formula	space group	case	experiment	functional	remark	total magnetic moment per atom [μ_B/atom]
Co2GeZn	No. 225	-	-	r²SCAN	-	0.2
Cl6Cs2HoK	No. 225	-	-	HSE06	-	0.4
AlFeLa2O6	No. 123	-	-	r²SCAN	doubtful	0.2
Fe3O6Ti	No. 146	-	-	LDA	-	0.4
CdI2-type Te2V	-	-	-	LDA	-	0.0
GePd3Ru3Si2	No. 174	-	-	PBEsol	-	0.0
BiFeO6Pb2	No. 225	-	-	PBE	not the ground state; doubtful: the k-mesh, or the interpolation on it, may be too coarse	0.3
Pb2SbVO6	P4/mmm	-	-	r²SCAN	-	0.2
In6MnO9Si2	No. 225	-	-	PBE+U	-	0.2
Gd3Ge4Zn4	No. 71	-	-	PBE+U	-	2.0
Co3FeMnNi3	No. 99	-	-	r²SCAN	-	1.7
Sc2CrFeO6	R3	-	-	RPBE	-	0.2
Br4CuFe	No. 65	-	-	PBE	-	0.7
FeMn3NiPd3	No. 44	+3% strain along [100], no Poisson relaxation	-	r²SCAN	not the ground state	2.2
CuInO6Sn2	No. 25	-	-	AM05	-	0.0
CoIr2Ru3	No. 164	+1.5% strain along [0001], no Poisson relaxation	-	PW91	-	0.2
FeNiO2	C2/m	+0.5% uniaxial strain along [010]	-	RPBE	-	0.0
CuFeI4	No. 8	-	-	rev-vdW-DF2	-	0.6
MnPd2	Pnma	+1.5% uniaxial strain along [001], other dimensions held	-	PBE	-	0.0
CrH2	No. 225	-	-	PBE	not the ground state	0.3
Re4SSeTe6	P3m1	-	-	LDA	doubtful	0.0
CuO6Pb2Te	No. 87	(001) plane strained biaxially by +1%	-	r²SCAN	-	0.1
As2CuMnSr	No. 119	-	-	LAK	-	0.8
Fe2Ni8PdPt	No. 10	(001) plane strained biaxially by +1%	-	PBE	-	1.0
layered perovskite O4RuSr2	-	-	-	PBE	-	0.1
Co2GePd2Si	No. 187	with the lattice vectors of Pd2Ir2GeSi	-	PBEsol	-	0.4
LiNi6Sn4	No. 166	-	-	PBE	-	0.0
Co3Cu3Pt2	No. 99	shear strain of +3.6% between the [001] and [110] directions	-	LDA	-	0.7
MnO6Sr4	No. 167	-	-	r²SCAN	-	0.3
CaO6RuSrTa	No. 216	-	-	LDA	-	0.0
Mn4Bi3As	P-6m2	on the lattice of Mn4Sb3As	-	LDA	-	1.6
NiFe	Pm-3m	-	Fe0.5Ni0.5 (alloy, Fm-3m): saturation moment per atom 1.69 μB (experimental value quoted from Swartzendruber et al.)	PBE	-	1.7